Computed values

Task: estimate the r2SCAN meta-GGA result for rhombohedral double perovskite Ba2BiTaO6 (remark: without LO-TO splitting).
Answer: highest Γ-point phonon frequency 775 cm^-1

Q: What does r2SCAN meta-GGA give for Ho2ZnTiO6 in Pmc21, No. 26 (remark: without LO-TO splitting)?
A: The highest Γ-point phonon frequency is 763 cm^-1.

Q: What does r²SCAN+rVV10 give for LaBiO2Te in C2/m, No. 12 (remark: without LO-TO splitting)?
A: The highest Γ-point phonon frequency is 428 cm^-1.

Task: estimate the r2SCAN meta-GGA result for Tl2BaF4 in I4/mmm, No. 139 (remark: without LO-TO splitting).
Answer: highest Γ-point phonon frequency 309 cm^-1

Task: estimate the r²SCAN+rVV10 result for CuAu-I GaAlAs2 (remark: without LO-TO splitting).
Answer: highest Γ-point phonon frequency 378 cm^-1

Q: What does r2SCAN meta-GGA give for lithium scandium tetrafluoride in I41/a, No. 88 (remark: without LO-TO splitting)?
A: The highest Γ-point phonon frequency is 528 cm^-1.

Task: estimate the r2SCAN meta-GGA result for sodium sulphate-III (remark: without LO-TO splitting).
Answer: highest Γ-point phonon frequency 1202 cm^-1
In experiments on Na2SO4 (thenardite, Fddd), the highest zone-centre phonon is 1154 cm⁻¹ (Raman spectroscopy).

Q: What does r2SCAN meta-GGA give for BeC7N2 in I-4m2 (remark: without LO-TO splitting)?
A: The highest Γ-point phonon frequency is 1330 cm^-1.

Q: What does r2SCAN meta-GGA give for calciotantite (CaTa4O11) (remark: without LO-TO splitting)?
A: The highest Γ-point phonon frequency is 904 cm^-1.

Task: estimate the r2SCAN meta-GGA result for potassium tricyanomethanide in R-3c, No. 167 (remark: without LO-TO splitting).
Answer: highest Γ-point phonon frequency 2282 cm^-1

Q: What does r²SCAN+rVV10 give for RbTl2Cr3O12 in C2/m, No. 12 (remark: without LO-TO splitting)?
A: The highest Γ-point phonon frequency is 1028 cm^-1.

Q: What does r²SCAN+rVV10 give for Hg2NBr in P63/mmc (remark: without LO-TO splitting)?
A: The highest Γ-point phonon frequency is 711 cm^-1.